crystal & symmetry & case & method & remark & result & lab value \\
\hline
Cs2BaCd2Se4 & C2/m & - & DSH & - & theoretical widest DOS gap near the Fermi level EF 3.109 eV; theoretical energy gap between occupied and unoccupied states 3.109 eV & - \\
MgZn5O6 & C2/m & - & PBEsol & - & theoretical widest DOS gap near the Fermi level EF 1.267 eV; theoretical energy gap between occupied and unoccupied states 1.267 eV & - \\
In3AlP3As & Pmm2 & - & HSE06 & - & theoretical widest DOS gap near the Fermi level EF 1.510 eV; theoretical energy gap between occupied and unoccupied states 1.510 eV & - \\
Ba2CoSi2O7 & C2/c & neutral Ba vacancy (V_Ba), 24 atoms per supercell & HSE06 & - & theoretical widest DOS gap near the Fermi level EF 2.835 eV; theoretical energy gap between occupied and unoccupied states 2.835 eV; net μ_spin per cell 8 Bohr magnetons; largest local magnetic moment (spin contribution) 3.080 Bohr magnetons & - \\
scheelite-type CaMoO4 & I41/a & Cr incorporated on the Mo sublattice (Cr_Mo), 1 out of 4 & HSE06 & - & theoretical widest DOS gap near the Fermi level EF 3.831 eV; theoretical energy gap between occupied and unoccupied states 3.831 eV & undoped CaMoO4 (tetragonal scheelite, I41/a): band gap 4.5 eV (single crystal, optical absorption) \\
SbBO3 & - & Zn incorporated on the Sb sublattice (Zn_Sb) in a sheet, 1 out of 6 & r2SCAN+D3(BJ) & - & theoretical widest DOS gap near the Fermi level EF 2.666 eV; theoretical energy gap between occupied and unoccupied states 0.205 eV & - \\
SrBi2S4 & Cmcm & Cl substituting for S (next to 4 Bi), 1 in 16 & r2SCAN & doubtful: the cell's symmetry or starting geometry may have kept it from a lower structure & theoretical widest DOS gap near the Fermi level EF 1.071 eV; theoretical energy gap between occupied and unoccupied states 0.000 eV & - \\
Ti3SiO8 & Cm & Hf substituting for Ti (5-fold site), 1 in 9 & r2SCAN & doubtful: the cell isn't fully relaxed & theoretical widest DOS gap near the Fermi level EF 3.211 eV; theoretical energy gap between occupied and unoccupied states 3.211 eV & - \\
VTaO4 & P2/c & - & HISS & doubtful & theoretical widest DOS gap near the Fermi level EF 3.944 eV & - \\
Sc4In2AlN7 & Imm2 & neutral N vacancy (V_N) (site 4 of 7), 28 atoms per supercell & PBEsol & - & theoretical widest DOS gap near the Fermi level EF 0.957 eV; theoretical energy gap between occupied and unoccupied states 0.000 eV & - \\
double perovskite Ba2ScSbO6 & - & - & r2SCAN & - & theoretical widest DOS gap near the Fermi level EF 4.194 eV; theoretical energy gap between occupied and unoccupied states 4.194 eV & band gap 4.2 eV (powder, diffuse reflectance) \\
double perovskite Cs2NaSbCl6 & Fm-3m & neutral Li interstitial defect (Li_i), 30 atoms per supercell & HSE06 & - & theoretical widest DOS gap near the Fermi level EF 1.949 eV; theoretical energy gap between occupied and unoccupied states 1.949 eV; net μ_spin per cell 1 Bohr magnetons; largest local magnetic moment (spin contribution) 0.358 Bohr magnetons & - \\
Ba2LaRuO6 & R-3 & - & LC-ωPBE & not the ground state & theoretical widest DOS gap near the Fermi level EF 7.860 eV; theoretical energy gap between occupied and unoccupied states 7.860 eV; largest local magnetic moment (spin contribution) 2.000 Bohr magnetons & Ba2LaRuO6 (P-1): ordered moment 1.96 μB (powder, for Ru, neutron diffraction) \\
Cd4S3Se & R3m & - & HLE16 & - & theoretical widest DOS gap near the Fermi level EF 2.053 eV; theoretical energy gap between occupied and unoccupied states 2.053 eV & - \\
InPO4 & I-4 & neutral P-on-In antisite defect (P_In), 30 atoms per supercell & LDA & - & theoretical widest DOS gap near the Fermi level EF 2.874 eV; theoretical energy gap between occupied and unoccupied states 2.874 eV & undoped InPO4 (Cmcm): band gap 3.8 eV \\
NaCuMnSe2 & Cm & neutral Mn vacancy, 30-atom cell & HSE06 & - & theoretical widest DOS gap near the Fermi level EF 1.800 eV; theoretical energy gap between occupied and unoccupied states 0.000 eV; net μ_spin per cell 5 Bohr magnetons; largest local magnetic moment (spin contribution) 4.327 Bohr magnetons & - \\
BaZnO2 & Cmcm & neutral O interstitial, 32-atom cell & HSE06 & - & theoretical widest DOS gap near the Fermi level EF 4.059 eV; theoretical energy gap between occupied and unoccupied states 4.059 eV & - \\
Mg7ZnO8 & Cm & - & HISS & - & theoretical widest DOS gap near the Fermi level EF 5.588 eV; theoretical energy gap between occupied and unoccupied states 5.588 eV & - \\
LiZn2GaSe4 & I-42m & Ti incorporated on the Ga sublattice (Ti_Ga), 1 out of 4 & r2SCAN+D3(BJ) & - & theoretical widest DOS gap near the Fermi level EF 1.245 eV; theoretical energy gap between occupied and unoccupied states 0.549 eV & - \\
ThTa2O7 & P-1 & neutral Th vacancy (V_Th), 40 atoms per supercell & DD-r2SCANH & doubtful & theoretical widest DOS gap near the Fermi level EF 2.423 eV & - \\
Tl2ZnSiTe4 & I-42m & neutral Tl vacancy (V_Tl), 32 atoms per supercell & mTASK & - & theoretical widest DOS gap near the Fermi level EF 2.135 eV; theoretical energy gap between occupied and unoccupied states 0.000 eV & - \\
Ca3Al2P4 & C2/c & Zn substituting for Al, 1 in 8 & HSE06 & - & theoretical widest DOS gap near the Fermi level EF 1.764 eV; theoretical energy gap between occupied and unoccupied states 0.000 eV & - \\
Ba2HfS4 & P21/m & - & PBEsol & - & theoretical widest DOS gap near the Fermi level EF 2.331 eV; theoretical energy gap between occupied and unoccupied states 2.331 eV & - \\
CsH2SI & P21/m & Se incorporated on the I sublattice (Se_I), 1 out of 6 & PBEsol0 & - & theoretical widest DOS gap near the Fermi level EF 2.400 eV; theoretical energy gap between occupied and unoccupied states 2.252 eV; net μ_spin per cell 1 Bohr magnetons; largest local magnetic moment (spin contribution) 0.514 Bohr magnetons & - \\
Mg3Cd5Se8 & Pm & S incorporated on the Se sublattice (S_Se) (site 6 of 6), 1 out of 16 & r2SCAN & - & theoretical widest DOS gap near the Fermi level EF 1.777 eV; theoretical energy gap between occupied and unoccupied states 1.777 eV & - \\
Ge2Si & P-3m1 & - & DD-RSH-CAM & - & theoretical widest DOS gap near the Fermi level EF 0.802 eV; theoretical energy gap between occupied and unoccupied states 0.802 eV & - \\
MgInSiN3 & Cc & - & HSE06 & - & theoretical widest DOS gap near the Fermi level EF 3.271 eV; theoretical energy gap between occupied and unoccupied states 3.271 eV & - \\
ScGaN2 & C2/m & - & LDA & - & theoretical widest DOS gap near the Fermi level EF 1.089 eV; theoretical energy gap between occupied and unoccupied states 1.089 eV & - \\
NaH3Co2Mo2O10 & C2/m & - & PBE0-1/3 & - & theoretical widest DOS gap near the Fermi level EF 5.919 eV; theoretical energy gap between occupied and unoccupied states 5.919 eV; largest local magnetic moment (spin contribution) 2.739 Bohr magnetons & - \\
In4PAs3 & Pmn21 & neutral As-on-P antisite defect (As_P), 32 atoms per supercell & PBE0 & - & theoretical widest DOS gap near the Fermi level EF 1.233 eV; theoretical energy gap between occupied and unoccupied states 1.233 eV & - \\
ZrSnPt2S8 & P3m1 & neutral S vacancy (V_S) (site 5 of 8), 36 atoms per supercell & r2SCAN0 & - & theoretical widest DOS gap near the Fermi level EF 1.354 eV; theoretical energy gap between occupied and unoccupied states 1.354 eV & - \\
Ag3CuCl4 & I-42m & Mn substituting for Cu, 1 in 4 & HSE06 & doubtful: the moment doesn't fit the electron count, so bands are partly filled on this k-mesh & theoretical widest DOS gap near the Fermi level EF 1.902 eV; theoretical energy gap between occupied and unoccupied states 0.000 eV; net μ_spin per cell 5.25 Bohr magnetons; largest local magnetic moment (spin contribution) 4.521 Bohr magnetons & - \\